DFT results

SevenNet-0 (machine-learned potential) predicts that YGa2AlO6 (yttrium gallium aluminum oxide) (Cm) has a polycrystalline shear modulus in the Voigt-Reuss-Hill approximation of 42.25 GPa and an E_VRH of 115.0 GPa.
MACE-MPA-0 (machine-learned potential) predicts that intermetallic Co2HfV2 (I4/mmm) has a polycrystalline shear modulus in the Voigt-Reuss-Hill approximation of 35.48 GPa, an E_VRH of 98.29 GPa, a c11 of 164.1 GPa, a c12 of 132.3 GPa, a c13 of 125.4 GPa and a c33 of 189.2 GPa.
LDA gives HgTe (I-4m2) (remark: doubtful) a polycrystalline shear modulus in the Voigt-Reuss-Hill approximation of 17.58 GPa, an E_VRH of 47.97 GPa, a c33 of 70.82 GPa, a c44 of 26.11 GPa, a S-wave velocity of the polycrystalline material of 1.449 km s⁻¹ and a Debye temperature (elastic) of 152.2 K. In experiments on HgTe (F-43m), the shear modulus is 14.7 GPa and the Young's modulus is 39.4 GPa (290 K, Hill average from single-crystal stiffnesses). In experiments on HgTe (sphalerite, F-43m), the Debye temperature is 142 K (0 K).
PBEsol gives In4PSb3 (P-4m2) a polycrystalline shear modulus in the Voigt-Reuss-Hill approximation of 22.51 GPa, an E_VRH of 58.23 GPa, a c11 of 81.70 GPa, a c12 of 22.80 GPa, a c13 of 36.85 GPa and a c33 of 66.64 GPa.
MACE-MPA-0 (machine-learned potential) gives Mg2SnCdSe4 (magnesium tin cadmium selenide) (P4/mmm) a polycrystalline shear modulus in the Voigt-Reuss-Hill approximation of 26.47 GPa, an E_VRH of 68.71 GPa, a c11 of 94.90 GPa, a c12 of 43.85 GPa, a c13 of 34.99 GPa and a c33 of 92.53 GPa.
MACE-MPA-0 (machine-learned potential) gives Pb2HfTiO6 (lead hafnium titanium oxide) (Fm-3m) a polycrystalline shear modulus in the Voigt-Reuss-Hill approximation of 42.22 GPa, an E_VRH of 117.2 GPa, a c11 of 294.5 GPa, a c12 of 112.9 GPa, a c44 of 23.84 GPa and a Poisson's ratio (Voigt–Reuss–Hill average) of 0.387.
PET-OMat-S (machine-learned potential) gives Ni (Fm-3m) a polycrystalline shear modulus in the Voigt-Reuss-Hill approximation of 93.11 GPa, an E_VRH of 242.9 GPa, a c11 of 283.6 GPa, a c12 of 168.2 GPa, a c44 of 128.4 GPa and a Poisson's ratio (Voigt–Reuss–Hill average) of 0.304. Measurements on Ni (Fm-3m) find a shear modulus of 76 GPa (fcc), a Young's modulus of 210 GPa (298 K), a C11 of 244 GPa (fcc, single crystal), a C12 of 155 GPa (single crystal, mean of published measurements), a C44 of 124.7 GPa (cubic, single crystal, 298 K) and a Poisson's ratio of 0.312 (polycrystal, 293 K, soft).
PET-OMat-S (machine-learned potential) gives TiNbV2N4 (titanium niobium vanadium nitride) (P3m1) a polycrystalline shear modulus in the Voigt-Reuss-Hill approximation of 72.81 GPa, an E_VRH of 198.1 GPa, a c11 of 322.9 GPa, a c12 of 247.0 GPa, a c13 of 120.7 GPa and a c33 of 505.7 GPa.
CHGNet 0.3.0 (machine-learned potential) predicts that ilmenite KSbO3 has a polycrystalline shear modulus in the Voigt-Reuss-Hill approximation of 27.45 GPa, an E_VRH of 72.77 GPa, a c11 of 128.8 GPa, a c12 of 61.15 GPa, a c13 of 43.43 GPa and a c33 of 89.15 GPa.
PBEsol predicts that rhombohedral GeSe (R3m) has a polycrystalline shear modulus in the Voigt-Reuss-Hill approximation of 35.97 GPa, an E_VRH of 87.34 GPa, a c11 of 121.4 GPa, a c12 of 25.11 GPa, a c13 of 31.57 GPa and a c33 of 60.11 GPa.
PBEsol predicts that cubic Laves phase Al2Sc has a polycrystalline shear modulus in the Voigt-Reuss-Hill approximation of 73.59 GPa, an E_VRH of 174.6 GPa, a c11 of 199.3 GPa, a c12 of 39.45 GPa, a c44 of 69.64 GPa and a Poisson's ratio (Voigt–Reuss–Hill average) of 0.186.
PET-OMAD-S (machine-learned potential) predicts that ScGa2AlN4 (scandium gallium aluminum nitride) (P3m1) has a polycrystalline shear modulus in the Voigt-Reuss-Hill approximation of 78.26 GPa, an E_VRH of 203.9 GPa, a c11 of 291.6 GPa, a c12 of 121.5 GPa, a c13 of 105.4 GPa and a c33 of 302.3 GPa.
MACE-MPA-0 (machine-learned potential) gives TiCrAlC (titanium chromium aluminum carbide) (P3m1) (P3m1 order with 33% unlike pairs) a polycrystalline shear modulus in the Voigt-Reuss-Hill approximation of 109.1 GPa, an E_VRH of 269.3 GPa, a highest Gamma-point phonon wavenumber of the calculated cell of 595.8 cm-1, an energy relative to the ordered P63mc structure of 16.59 meV per atom, a Poisson's ratio (Voigt–Reuss–Hill average) of 0.234 and a longitudinal sound velocity vl (polycrystalline) of 8.226 km s⁻¹.
BLYP predicts that Cs2BrI (P4/mmm) has a polycrystalline shear modulus in the Voigt-Reuss-Hill approximation of 4.76 GPa, an E_VRH of 12.29 GPa, a c11 of 15.88 GPa, a c12 of 9.29 GPa and a c13 of 3.82 GPa.
SevenNet-l3i5 (machine-learned potential) predicts that GaY3N4 (gallium yttrium nitride) (P-43m) has a polycrystalline shear modulus in the Voigt-Reuss-Hill approximation of 34.52 GPa, an E_VRH of 94.45 GPa, a c11 of 147.2 GPa, a c12 of 105.2 GPa, a c44 of 48.18 GPa and a Poisson's ratio (Voigt–Reuss–Hill average) of 0.368.
MACE-MPA-0 (machine-learned potential) predicts that SnOS (P213) has a polycrystalline shear modulus in the Voigt-Reuss-Hill approximation of 10.42 GPa, an E_VRH of 30.07 GPa, a c11 of 123.9 GPa, a c12 of 70.27 GPa, a c44 of 4.85 GPa and a Poisson's ratio (Voigt–Reuss–Hill average) of 0.443.